Calculated properties

CaNbO3 (R3c), substitutional Fe on the Ca site, site fraction 1/6 by DFT-PBEsol (remark: doubtful) → substitution energy E_sub 5.29 eV
PbTe2 (Pa-3), (001) surface, 15.3 Å film by DFT-HSE06 → calculated band-gap energy 1.05 eV
FeB4 (Pnnm), Al substituting for Fe, 1 in 8 by BEEF-vdW → N(E) within ~0.4 eV of EF 0.357 states/eV per atom
CdI2-type hafnium disulfide, substitutional Fe on the Hf site, site fraction 1/9 by rVV10 → calculated E_gap (HOMO-LUMO) 0.000 eV
KZn4P3 (R-3m), (11-20) facet, film thickness 8.0 Å by DFT-r2SCAN → CBM depth below vacuum 2.93 eV
Zn2ZrF8 (C2/m), (001) surface, 8.5 Å film by DFT-HSE06 → calculated direct band gap 7.236 eV
normal spinel magnesium orthostannate by DFT-HSE06 → shear modulus (VRH average) 75.37 GPa, isotropic Young's modulus in the Voigt–Reuss–Hill (VRH) scheme 195.4 GPa, elastic modulus C11 218.9 GPa, elastic modulus C12 130.4 GPa, elastic modulus C44 107.7 GPa, ν_VRH 0.296
ZrTi5C6 (P-3m1) by DFT-r2SCAN → N(E) within ~0.4 eV of EF 0.142 states/eV per atom
Cd2SnGeAs4 (I-4), (100) surface, 9.0 Å film by DFT-HSE06 → calculated band-gap energy 1.00 eV
Ir3Se2Te4 (C2/m), (110) facet, film thickness 15.4 Å by DFT-r2SCAN → work function Φ 5.15 eV
Au3Cu (Pmmn), (100) facet, film thickness 11.6 Å by DFT-r2SCAN (remark: doubtful) → N(E) within ~0.2 eV of EF 0.293 states/eV per atom
BaSiF6 (Fm-3m) by DFT-r2SCAN → volume per atom 19.6 A^3/atom [observed: BaSiF6 (R-3m): volume = 13.08 Å³/atom (diffraction)]
Hf2SnGeO8 (Pm), substitutional N on the O site (site 5 of 8), site fraction 1/16 by DFT-HSE06 → calculated largest Eg near the Fermi energy 2.410 eV, calculated E_gap (HOMO-LUMO) 2.410 eV, net μ_spin per cell 1 μB, largest atomic spin magnetic moment 0.554 μB
Cu2InGaS4 (I-42m), substitutional Ag on the Cu site, Ag doping level: 25% by DFT-HSE06 → calculated largest Eg near the Fermi energy 1.459 eV, calculated E_gap (HOMO-LUMO) 1.459 eV
MgCu2SiSe3Te (Cm), (010) facet, film thickness 4.1 Å by DFT-HSE06 → calculated band-gap energy 2.56 eV
K2HgGeSe4 (I-42m), (100) facet, film thickness 15.9 Å by HISS → CBM depth below vacuum 3.48 eV